{"formula": "Pb2TiNbO6", "sg": "P4/mmm", "case": "+1% biaxial strain in the (001) plane", "xc": "r2SCAN meta-GGA", "unit cell dimension a [Å]": 4.042, "c-axis lattice parameter [Å]": 7.942, "volumetric mass density [g/cc]": 8.335, "mean nearest-neighbour distance [Å]": 2.145, "minimum distance from Nb to its nearest neighbors [Å]": 2.004, "distance from Nb to its farthest first-shell neighbor [Å]": 2.021}
{"formula": "Sc3AlN4", "sg": "R-3m", "case": "-1% biaxial strain in the (0001) plane", "xc": "DFT (PBEsol)", "unit cell dimension a [Å]": 3.066, "c-axis lattice parameter [Å]": 30.29, "volumetric mass density [g/cc]": 4.403, "mean nearest-neighbour distance [Å]": 2.162, "minimum distance from Sc to its nearest neighbors [Å]": 2.198, "distance from Sc to its farthest first-shell neighbor [Å]": 2.202}
{"formula": "monoclinic Ge1 In5", "sg": "P2/m", "xc": "r2SCAN meta-GGA", "remark": "doubtful: the cells may differ in a second way, such as a distortion that only some of them made, so their differences needn't come from the stated change", "unit cell dimension a [Å]": 5.403, "b-axis lattice constant [Å]": 3.392, "c-axis lattice parameter [Å]": 8.634, "average bond length from Ge to its 8 closest atoms [Å]": 3.071}
{"formula": "GaAl2P3", "sg": "Imm2", "xc": "DFT (PBEsol)", "unit cell dimension a [Å]": 3.862, "b-axis lattice constant [Å]": 11.58, "c-axis lattice parameter [Å]": 5.458, "volumetric mass density [g/cc]": 2.946, "mean nearest-neighbour distance [Å]": 2.363, "minimum distance from Al to its nearest neighbors [Å]": 2.365}
{"formula": "hexagonal Ca1 Cu2 Si1", "sg": "P63/mmc", "xc": "r2SCAN meta-GGA", "unit cell dimension a [Å]": 4.069, "c-axis lattice parameter [Å]": 9.896, "volumetric mass density [g/cc]": 4.569, "mean nearest-neighbour distance [Å]": 2.519}
{"formula": "ThOsH6", "sg": "R-3m", "xc": "r2SCAN meta-GGA", "unit cell dimension a [Å]": 4.545, "c-axis lattice parameter [Å]": 11.63, "volumetric mass density [g/cc]": 10.25, "mean nearest-neighbour distance [Å]": 1.785, "minimum distance from Os to its nearest neighbors [Å]": 1.683, "distance from Os to its farthest first-shell neighbor [Å]": 1.683}
{"formula": "monoclinic S2 Sn1 Te2 W1", "sg": "C2", "xc": "HSE06 hybrid DFT", "unit cell dimension a [Å]": 9.081, "b-axis lattice constant [Å]": 10.31, "c-axis lattice parameter [Å]": 6.781, "volumetric mass density [g/cc]": 4.174, "mean nearest-neighbour distance [Å]": 2.392, "conventional unit-cell parameter β [degrees]": 128.8}
{"formula": "TiNiCoAl", "sg": "F-43m", "case": "at 8 GPa", "xc": "r2SCAN meta-GGA", "unit cell dimension a [Å]": 5.738, "volumetric mass density [g/cc]": 6.769, "mean nearest-neighbour distance [Å]": 2.484, "Co-site bond length averaged over the 8 nearest neighbours [Å]": 2.484}
{"formula": "CuBO2", "sg": "I-42d", "xc": "r2SCAN meta-GGA", "unit cell dimension a [Å]": 4.326, "c-axis lattice parameter [Å]": 6.856, "volumetric mass density [g/cc]": 5.506, "mean nearest-neighbour distance [Å]": 1.646}
{"formula": "In3Ga2P3Sb2", "sg": "R3m", "case": "+3% uniaxial strain along [1-100]", "xc": "r2SCAN meta-GGA", "unit cell dimension a [Å]": 4.310, "c-axis lattice parameter [Å]": 52.17, "volumetric mass density [g/cc]": 4.973, "mean nearest-neighbour distance [Å]": 2.534, "minimum distance from P to its nearest neighbors [Å]": 2.367, "distance from P to its farthest first-shell neighbor [Å]": 2.607}
{"formula": "rhombohedral Ga4 Hg1 Sb4 Te1", "sg": "R3m", "xc": "r2SCAN meta-GGA", "unit cell dimension a [Å]": 4.379, "c-axis lattice parameter [Å]": 54.23, "volumetric mass density [g/cc]": 6.052, "mean nearest-neighbour distance [Å]": 2.663, "minimum distance from Ga to its nearest neighbors [Å]": 2.633, "distance from Ga to its farthest first-shell neighbor [Å]": 2.672}
{"formula": "rhombohedral Li3 Nb1 S3 Te1", "sg": "R3m", "xc": "r2SCAN meta-GGA", "unit cell dimension a [Å]": 9.027, "c-axis lattice parameter [Å]": 10.04, "volumetric mass density [g/cc]": 2.372, "mean nearest-neighbour distance [Å]": 2.390}
{"formula": "Sc2S", "sg": "P4/nmm", "xc": "r2SCAN meta-GGA", "unit cell dimension a [Å]": 3.662, "c-axis lattice parameter [Å]": 9.176, "volumetric mass density [g/cc]": 3.292, "mean nearest-neighbour distance [Å]": 2.546}
{"formula": "MgPdZn2", "sg": "P4/mmm", "xc": "r2SCAN meta-GGA", "unit cell dimension a [Å]": 3.836, "c-axis lattice parameter [Å]": 4.059, "volumetric mass density [g/cc]": 7.271, "mean nearest-neighbour distance [Å]": 2.712}
{"formula": "orthorhombic C1 Hf3 O2", "sg": "Immm", "case": "under biaxial strain of +1% in the (001) plane", "xc": "r2SCAN meta-GGA", "unit cell dimension a [Å]": 3.211, "b-axis lattice constant [Å]": 4.547, "c-axis lattice parameter [Å]": 10.02, "volumetric mass density [g/cc]": 13.16, "mean nearest-neighbour distance [Å]": 2.239, "minimum distance from O to its nearest neighbors [Å]": 2.290}
{"formula": "trigonal In1 Sb1 Sn1", "sg": "P3m1", "case": "uniaxial strain ε = -0.75% along [0001]", "xc": "r2SCAN meta-GGA", "unit cell dimension a [Å]": 4.346, "c-axis lattice parameter [Å]": 5.402, "volumetric mass density [g/cc]": 6.675, "mean nearest-neighbour distance [Å]": 3.022, "minimum distance from Sn to its nearest neighbors [Å]": 2.981, "distance from Sn to its farthest first-shell neighbor [Å]": 3.187}
{"formula": "tetragonal Ga1 Li1 Se4 Zn2", "sg": "I-42m", "xc": "HSE06 hybrid DFT", "unit cell dimension a [Å]": 5.760, "c-axis lattice parameter [Å]": 11.18, "volumetric mass density [g/cc]": 4.685, "mean nearest-neighbour distance [Å]": 2.444}
{"formula": "trigonal As1 Ga4 N3", "sg": "P3m1", "case": "uniaxial strain ε = +3% along [1-100]", "xc": "r2SCAN meta-GGA", "unit cell dimension a [Å]": 3.430, "c-axis lattice parameter [Å]": 11.20, "volumetric mass density [g/cc]": 5.876, "mean nearest-neighbour distance [Å]": 2.006, "minimum distance from As to its nearest neighbors [Å]": 2.292, "distance from As to its farthest first-shell neighbor [Å]": 2.462}
{"formula": "rhombohedral titanium monofluoride", "sg": "R-3m", "case": "under 6 GPa", "xc": "r2SCAN+D3(BJ)", "unit cell dimension a [Å]": 2.909, "c-axis lattice parameter [Å]": 19.69, "volumetric mass density [g/cc]": 4.617, "mean nearest-neighbour distance [Å]": 2.072, "minimum distance from F to its nearest neighbors [Å]": 2.072, "distance from F to its farthest first-shell neighbor [Å]": 2.072}
{"formula": "rhombohedral Ga4 In1 P2 Sb3", "sg": "R3m", "case": "under 4 GPa", "xc": "r2SCAN meta-GGA", "unit cell dimension a [Å]": 4.130, "c-axis lattice parameter [Å]": 50.67, "volumetric mass density [g/cc]": 5.463, "mean nearest-neighbour distance [Å]": 2.453}
{"formula": "rhombohedral Bi1 Cd2 O6 Y1", "sg": "R3", "xc": "r2SCAN meta-GGA", "unit cell dimension a [Å]": 5.688, "c-axis lattice parameter [Å]": 14.89, "volumetric mass density [g/cc]": 7.388, "mean nearest-neighbour distance [Å]": 2.145}
{"formula": "orthorhombic Mg3 N3 Ta1", "sg": "Cmcm", "xc": "DFT (PBEsol)", "unit cell dimension a [Å]": 7.854, "b-axis lattice constant [Å]": 10.43, "c-axis lattice parameter [Å]": 4.439, "volumetric mass density [g/cc]": 5.407, "mean nearest-neighbour distance [Å]": 2.028, "average bond length from Ta to its 3 closest atoms [Å]": 1.933}
{"formula": "MgHgZnCdTe4", "sg": "Cm", "case": "-3% biaxial strain in the (010) plane", "xc": "HSE06 hybrid DFT", "unit cell dimension a [Å]": 16.34, "b-axis lattice constant [Å]": 4.682, "c-axis lattice parameter [Å]": 7.648, "volumetric mass density [g/cc]": 5.861, "mean nearest-neighbour distance [Å]": 2.717, "minimum distance from Cd to its nearest neighbors [Å]": 2.792}
{"formula": "monoclinic Al1 B1 N2", "sg": "Cm", "case": "under biaxial strain of -1.5% in the (001) plane", "xc": "r2SCAN+rVV10", "unit cell dimension a [Å]": 5.549, "b-axis lattice constant [Å]": 2.670, "c-axis lattice parameter [Å]": 4.832, "volumetric mass density [g/cc]": 3.140, "mean nearest-neighbour distance [Å]": 1.576, "minimum distance from N to its nearest neighbors [Å]": 1.493}
{"formula": "3C-aluminum nitride", "case": "uniaxial strain ε = +0.75% along [111]", "xc": "r2SCAN meta-GGA", "unit cell dimension a [Å]": 4.375, "volumetric mass density [g/cc]": 3.251, "mean nearest-neighbour distance [Å]": 1.893, "minimum distance from Al to its nearest neighbors [Å]": 1.893, "distance from Al to its farthest first-shell neighbor [Å]": 1.900, "mean transverse normal strain [%]": -0.103, "expt.": "unstrained AlN (hexagonal, P63mc): density = 3.255 g/cm³ (298 K); unstrained AlN (zincblende, F-43m): a = 4.38 Å"}
{"formula": "rhombohedral LaAlO3", "sg": "R-3c", "xc": "r2SCAN meta-GGA", "unit cell dimension a [Å]": 5.368, "c-axis lattice parameter [Å]": 13.11, "volumetric mass density [g/cc]": 6.513, "mean nearest-neighbour distance [Å]": 2.027, "expt.": "a = 3.78 Å (perovskite), density = 6.532 g/cm³ (perovskite, from unit-cell volume)"}
{"formula": "trigonal Al1 As2 Ga1", "sg": "P3m1", "case": "under biaxial strain of +1% in the (0001) plane", "xc": "r2SCAN meta-GGA", "unit cell dimension a [Å]": 4.040, "c-axis lattice parameter [Å]": 6.565, "volumetric mass density [g/cc]": 4.413, "mean nearest-neighbour distance [Å]": 2.467, "minimum distance from Ga to its nearest neighbors [Å]": 2.466, "distance from Ga to its farthest first-shell neighbor [Å]": 2.475}
{"formula": "β-TiBr3", "sg": "P63/mcm", "case": "at 1 GPa", "xc": "r2SCAN+D3(BJ)", "unit cell dimension a [Å]": 6.451, "c-axis lattice parameter [Å]": 5.860, "volumetric mass density [g/cc]": 4.522, "mean nearest-neighbour distance [Å]": 2.548, "minimum distance from Br to its nearest neighbors [Å]": 2.548, "distance from Br to its farthest first-shell neighbor [Å]": 2.548, "expt.": "TiBr3 (P63/mcm) at ambient pressure: a = 6.595, c = 6.095 Å (powder); TiBr3 (rhombohedral, R-3) at ambient pressure: density = 4.24 g/cm³ (X-ray diffraction)"}
{"formula": "orthorhombic C1 N4 Sn2", "sg": "Aea2", "case": "uniaxial strain ε = -1.2% along [001]", "xc": "r2SCAN meta-GGA", "unit cell dimension a [Å]": 6.244, "b-axis lattice constant [Å]": 15.14, "c-axis lattice parameter [Å]": 5.572, "volumetric mass density [g/cc]": 3.851, "mean nearest-neighbour distance [Å]": 1.672, "minimum distance from N to its nearest neighbors [Å]": 1.215}
{"formula": "InGaPSb", "sg": "P21/m", "xc": "DFT (PBEsol)", "unit cell dimension a [Å]": 3.720, "b-axis lattice constant [Å]": 4.993, "c-axis lattice parameter [Å]": 9.779, "volumetric mass density [g/cc]": 6.201, "mean nearest-neighbour distance [Å]": 2.567, "conventional unit-cell parameter β [degrees]": 95.96}
{"formula": "trigonal Ca1 I6 Rb1 Sb1", "sg": "P312", "case": "under biaxial strain of +0.75% in the (0001) plane", "xc": "HSE06 hybrid DFT", "unit cell dimension a [Å]": 8.024, "c-axis lattice parameter [Å]": 8.061, "volumetric mass density [g/cc]": 3.727, "mean nearest-neighbour distance [Å]": 3.126, "minimum distance from Rb to its nearest neighbors [Å]": 3.743, "distance from Rb to its farthest first-shell neighbor [Å]": 3.743}
{"formula": "monoclinic Fe1 Ni10 Pt1", "sg": "C2/m", "case": "uniaxial strain ε = -2.4% along [010]", "xc": "r2SCAN meta-GGA", "unit cell dimension a [Å]": 7.174, "b-axis lattice constant [Å]": 6.927, "c-axis lattice parameter [Å]": 5.634, "volumetric mass density [g/cc]": 10.49, "mean nearest-neighbour distance [Å]": 2.450, "minimum distance from Pt to its nearest neighbors [Å]": 2.493}